First-principles data

Experiment gives Be4B (P4/nmm) a volume of 8.00 Å³/atom (diffraction). PBE+D3 gives Be4B (space group P4/nmm) a volume per atom of 7 Å³ per atom.
LAK predicts that LuIr2 (space group Fd-3m) has an E_f of -0.9 eV per atom.
As measured, ZrGeTe4 (Cmc21) has an optical gap of 0.5 eV (roughly, an indirect gap, at room temperature, from a Tauc plot, on bulk flakes). PBE+D3 gives ZrGeTe4 (space group Cmc2_1) a calculated energy band gap of 0.1 eV.
In the lab, C (Fd-3m) shows an electronic permittivity of 5.7 (diamond). r²SCANh predicts that C (space group Fd-3m) has an electronic dielectric constant of 5.66.
In the lab, ZnGeN2 (Pna21) shows a = 5.467, b = 6.446, c = 5.191 Å (powder XRD, on the paper's own axes). revPBE+D3 gives orthorhombic ZnGeN2 a cell parameter a of 5.454 Å, a cell parameter along the b axis of 6.431 Å and a lattice constant c of 5.204 Å.
PBE0 gives Pt a magnetic moment per atom of 0.5 μB/atom.
BEEF-vdW gives monoclinic Cu2GeS3 an elastic modulus C33 of 112 GPa, an elastic modulus C44 of 26.1 GPa and an elastic modulus C66 of 35.7 GPa.
In experiments on Mo5Si3 (I4/mcm), a = 9.59, c = 4.87 Å (D8m). DFT-PBEsol predicts that tetragonal Mo5Si3 (space group I4/mcm) has a cell parameter a of 9.603 Å and a lattice constant c of 4.872 Å.
Experiment gives ZnO (P63mc) a longitudinal speed of sound of 6350 m/s, a transverse speed of sound of 3 km/s and a Debye temperature of 415.8 K (wurtzite, single crystal, 293 K, from elastic constants, ultrasonic pulse). BEEF-vdW predicts that wurtzite ZnO (space group P63mc) has a longitudinal acoustic velocity (v_L) of 5.78 km/s, a v_T of 2.82 km/s and a Debye temperature of 405 K.
Experiment gives LiBr (Fm-3m) a formation enthalpy of -83.9 kcal/mol (NaCl type, 298 K). BEEF-vdW, with its ensemble's spread predicts that rock salt LiBr (space group Fm-3m) has an E_f of -1.6 eV per atom.
In experiments on GdB6 (Pm-3m), the bulk modulus is 190 GPa (single crystal, 298 K, X-ray compression). RPBE gives GdB6 (space group Pm-3m) a bulk modulus B of 161 GPa.
In experiments on LuPO4 (I41/amd), the shear modulus is 73.3 GPa (Hill average of elastic constants measured by Brillouin scattering), the Young's modulus is 192.1 GPa (Hill average of elastic constants measured by Brillouin scattering), the Poisson's ratio is 0.31 (Hill average of elastic constants measured by Brillouin scattering), the C11 is 320 GPa (Brillouin scattering), the C12 is 36 GPa (Brillouin scattering) and the C13 is 115 GPa (Brillouin scattering). r²SCAN+D4 predicts that zircon-type LuPO4 (space group I41/amd) has a G (polycrystalline average) of 76.8 GPa, a polycrystalline elastic modulus E of 200 GPa, an isotropic Poisson ratio ν of 0.300, an elastic modulus C11 of 314 GPa, an elastic modulus C12 of 33.8 GPa and an elastic modulus C13 of 109 GPa.